First-principles data

Task: estimate the HSE06@PBE result for Pb3S2Se(110) (space group I4/mmm) (12.2-Å-thick slab).
Answer: ionization potential 4.81 eV

Task: estimate the GGA-PBEsol result for B1 CdO(001) (9.4-Å-thick slab) (remark: doubtful).
Answer: work function 4.96 eV

When MnSi2 (tetragonal) is measured, the density is 5.24 g/cm³.
Q: What does GGA-PBE give for MnSi2 (space group I4/mcm)?
A: The lattice constant a is 5.683 Å, the lattice constant c is 4.660 Å, the density is 4.903 g/cm³, the mean distance to the nearest neighbour is 2.410 Å and the shortest distance between two atoms is 2.330 Å.

Task: estimate the DFT-LDA result for PTa(11-20) (space group P-6m2) (11.5-Å-thick slab) (remark: doubtful: it includes the strain energy of another functional's geometry).
Answer: surface energy 2.94 J/m²

Q: What does HSE06@PBE give for In2SeS (space group Pmn21)?
A: The computed smallest direct gap is 2.158 eV.

Task: estimate the GGA-PBE result for a tellurium dopant on a phosphorus site (next to 3 Al and 1 Ga) in ordered Ga0.5Al0.5P (space group R3m) (+4.5% (0001) biaxial strain ({111} of the parent cubic lattice), 1 out of 14 replaced) (remark: doubtful: it includes the strain energy of another functional's geometry).
Answer: substitution energy 1.21 eV

Q: What does GGA-PBEsol give for rock salt HfN(001) (space group Fm-3m) (9.0-Å-thick slab)?
A: The surface energy is 1.80 J/m².

Task: estimate the GGA-PBE result for CMoW(010) (space group P21212) (10.5-Å-thick slab).
Answer: density of states within about 0.2 eV of the Fermi level 0.703 states/eV per atom

Task: estimate the GGA-PBEsol result for a neutral gallium-site vacancy in ordered Ga0.5Al0.5N (space group P4/mmm) (in-plane strain: +0.8% biaxial, plane: (001), cell size: 32 atoms, μ_i = μ_i(pure element)).
Answer: formation energy 4.58 eV

Q: What does LDA+SOC give for BiSSbTe2 (space group R3m) (remark: doubtful: the gap is so narrow that the bands may be inverted)?
A: The mean electron effective mass is 0.08 electron masses.

Task: estimate the r²SCAN+SOC result for Ni4SiGe3 (space group Pm).
Answer: density of states within about 0.4 eV of the Fermi level 0.306 states/eV per atom

Q: What does DFT-LDA give for C3Ge2PbSi3Sn3 (space group Cm)?
A: The volume is 19.0 Å³ per atom.

Task: estimate the GGA-PBE result for the (110) surface of CsTlClBr (space group P4mm) (13.7 Å film).
Answer: mean distance to the nearest neighbour 3.136 Å, distance between the film's outermost nuclei 10.50 Å and shortest distance between two atoms 2.904 Å

Task: estimate the rev-vdW-DF2 result for ordered GeSe0.75S0.25 (space group Pm).
Answer: formation energy -0.28 eV per atom

Task: estimate the GGA-PBEsol result for NZr(10-10) (space group P63/mmc) (5.5-Å-thick slab).
Answer: mean distance to the nearest neighbour 2.185 Å, distance between the film's outermost nuclei 4.044 Å and shortest distance between two atoms 2.165 Å

Experimentally, bulk AlH3 (R-3c) has an optical gap of 3.72 eV (powder, UV-vis diffuse reflectance absorption edge).
Task: estimate the HSE result for alpha-AlH3(11-20) (4.4-Å-thick slab).
Answer: computed band gap 4.16 eV